{"formula": "Cd3MgSSe3", "sg": "P3m1", "xc": "r²SCAN", "electron effective mass m* [m0]": 0.14}
{"formula": "CoRhIrV", "sg": "No. 47", "case": "at a pressure of 2 GPa", "xc": "PBEsol", "volume [Å3/atom]": 12}
{"formula": "Cd2GeS4", "sg": "No. 121", "xc": "MACE-MPA-0 (machine-learned potential)", "stiffness matrix element C44 [GPa]": 19.14, "VRH Poisson's ratio": 0.322, "polycrystalline longitudinal sound velocity [km/s]": 3.454, "transverse wave speed c_T in a polycrystalline solid [km/s]": 1.770, "Debye temperature derived from elastic moduli [K]": 199.0}
{"formula": "NbZrRuN2", "sg": "No. 160", "case": "uniaxially strained by -2% along [0001]", "xc": "PBEsol", "DOS within ~0.2 eV of E_F [states/eV per atom]": 0.599, "energy difference ΔE with respect to the unstrained lattice [meV/atom]": 5.495, "uniaxial tensile stress (negative in compression) [GPa]": -6.955}
{"formula": "Eu3ScPt4", "sg": "P4/mmm", "xc": "SevenNet-0 (machine-learned potential)", "remark": "without LO-TO splitting", "maximum zone-center phonon frequency (no LO-TO splitting) [1/cm]": 185}
{"formula": "ordered Sn2.5Si0.5Pb2", "sg": "No. 8", "xc": "PBEsol", "ΔE_f [eV/atom]": 0.2}
{"formula": "BiCaSe2F", "sg": "No. 129", "xc": "MS2", "theoretical band gap E_g [eV]": 0.6}
{"formula": "Na4Ga3Ge", "sg": "Pmm2", "xc": "SevenNet-0 (machine-learned potential)", "ΔE_f [eV/atom]": -0.1}
{"formula": "IrF4 (iridium tetrafluoride)", "sg": "No. 43", "case": "at a pressure of 2.5 GPa", "xc": "r²SCAN", "lattice parameter a [Å]": 9.155, "lattice constant b [Å]": 9.708, "lattice parameter c [Å]": 5.440, "mass per unit volume [g/cc]": 7.369, "nearest-neighbor distance averaged over all atoms [Å]": 1.924, "minimum first-shell distance around Ir [Å]": 1.874, "experimental value": "IrF4 (Fdd2): a = 9.25 Å (296 K, X-ray powder diffraction, on the paper's own axes)"}
{"formula": "SnHfS2Te2", "sg": "No. 164", "case": "(0001)-plane biaxial strain: +1%", "xc": "LDA", "DOS within ~0.2 eV of E_F [states/eV per atom]": 0.197}
{"formula": "VNbSe5", "sg": "No. 129", "xc": "PET-MAD-S 1.6 (machine-learned potential)", "lowest zone-center optical phonon frequency (negative if imaginary) [1/cm]": -37.87}
{"formula": "V2Zr2CN3", "sg": "No. 65", "xc": "r²SCAN", "DOS within ~0.2 eV of E_F [states/eV per atom]": 0.487}